Compound & Space group & Case & Method & Remark & Result & measured \\
\hline
SiO2 & P6222 & +1.2% biaxial strain in the (0001) plane & DFT-PBE & - & volume 14.2 Å³/atom & unstrained SiO2 (P6222): volume 13.23 Å³/atom (diffraction) \\
CdZn3Te4 & P3m1 & +0.5% uniaxial strain along [0001] & PBE0 & - & calculated smallest direct gap 2.309 eV & - \\
rock-salt TiN & Fm$\bar{3}$m, no. 225 & +1% strain along [110], no Poisson relaxation & GFN1-xTB (tight binding) & without LO-TO splitting & highest zone-center phonon frequency 288 cm-1 & - \\
ZrTa$_{6}$C$_{7}$ & R$\bar{3}$m, no. 166 & under uniaxial strain of +1% in the [0001] direction & DFT-PBEsol & - & lattice constant a 3.151 Å; lattice constant c 54.76 Å; density 13.34 g/cm³; mean distance to the nearest neighbour 2.230 Å; shortest distance from C to its first shell of neighbours 2.215 Å; longest distance from C to its first shell of neighbours 2.309 Å & - \\
CaMnZn & P4/nmm, no. 129 & - & DFT-PBEsol & - & net magnetic moment 0.99 μB/atom & - \\
YAlO3 & R-3c & on the lattice of LaAlO3 & DFT-PBEsol & - & elastic constant C11 -494.9 GPa; elastic constant C12 924.1 GPa; elastic constant C13 51.03 GPa; elastic constant C33 291.0 GPa; elastic constant C44 73.48 GPa & - \\
Ni$_{3}$B & R$\bar{3}$c, no. 167 & - & PW91 & - & volume 10.1 Å³/atom & Ni3B (Pnma): volume 9.48 Å³/atom (293 K, diffraction) \\
Fe2CoNi & P4/mmm & -0.75% biaxial strain in the (001) plane & PET-OMat-S (machine-learned potential) & - & energy relative to the unstrained cell 0.763 meV/atom; mean in-plane stress, positive in tension -1.361 GPa & - \\
LiNO3 & R-3c, No. 167 & - & DFT-PBEsol & - & static dielectric constant 7.0 & - \\
Fe3Ni2 & P4/mmm & -2% biaxial strain in the (001) plane & DFT-PBEsol & - & density of states within about 0.2 eV of the Fermi level 0.716 states/eV per atom; spin polarisation near the Fermi level -5.93 %; largest spin moment on one atom 2.385 μB; mean in-plane stress, positive in tension -7.359 GPa & unstrained Fe0.6Ni0.4 (alloy, Fm-3m): ordered moment 2.44 μB (polycrystal, for Fe, 298 K, disordered, neutron scattering) \\
In$_{5}$P$_{2}$Sb$_{3}$ & Imm2, no. 44 & under uniaxial strain of +2% in the [010] direction & DFT (LDA) & - & energy relative to the unstrained cell 2.586 meV/atom; uniaxial stress, positive in tension 1.369 GPa & - \\
InGaScN3 & I4mm & - & MACE-MPA-0 (machine-learned potential) & - & formation energy -0.50 eV/atom & - \\
HfZr$_{3}$S$_{8}$ & Pmm2, no. 25 & - & DFT-PBE & - & hole mass (harmonic mean over directions) 0.393 m_e & - \\
GdNi$_{5}$ & P6/mmm, no. 191 & under uniaxial strain of +3% in the [11$\bar{2}$0] direction & LDA+U & - & density of states within about 0.2 eV of the Fermi level 1.153 states/eV per atom; spin polarisation near the Fermi level 16.33 %; largest spin moment on one atom 6.936 μB & - \\
diamond cubic Sn & - & (001) plane strained biaxially by +0.75% & DFT-PBEsol & without LO-TO splitting & highest zone-center phonon frequency 180 cm-1 & Sn (alpha-Sn, diamond structure, Fd-3m): highest zone-centre phonon 197 cm⁻¹ (film, Raman spectroscopy) \\
Sc2Ge2Te5 & P-3m1 & -4.5% uniaxial strain along [1-100], other dimensions held & rVV10 & - & calculated band gap 0.30 eV & - \\
TiGeSi & C2/c, no. 15 & under uniaxial strain of +1.5% in the [100] direction & PET-OMAD-S (machine-learned potential) & - & energy relative to the unstrained cell 2.450 meV/atom; uniaxial stress, positive in tension 3.520 GPa & - \\
CdZn$_{3}$S$_{4}$ & P3m1, no. 156 & - & SevenNet-0 (machine-learned potential) & - & volume 21.6 Å³/atom & - \\
HgPb$_{3}$STe$_{3}$ & Pmm2, no. 25 & - & B3LYP & - & calculated band gap 1.15 eV & - \\
BiRuO3 & P4mm & - & PW91 & doubtful: it includes the strain energy of another functional's geometry & formation energy -0.93 eV/atom & - \\
Ge$_{5}$SiN$_{8}$ & F$\bar{4}$3m, no. 216 & - & PET-MAD-S 1.6 (machine-learned potential) & - & bulk modulus 256 GPa & - \\
InGa$_{2}$AlSe$_{6}$ & R3, no. 146 & - & DFT-PBE & - & volume 23.1 Å³/atom & - \\
TiNbAl$_{6}$ & Cmmm, no. 65 & - & DFT-PBE & - & lowest optical phonon at the zone centre (negative if imaginary) 161.3 cm⁻¹ & - \\
PdMnSb & I-4m2 & on the lattice of CuMnSb & DFT-PBEsol & - & mean distance to the nearest neighbour 2.590 Å; mean distance from the Pd site to its 8 nearest neighbours 2.590 Å & - \\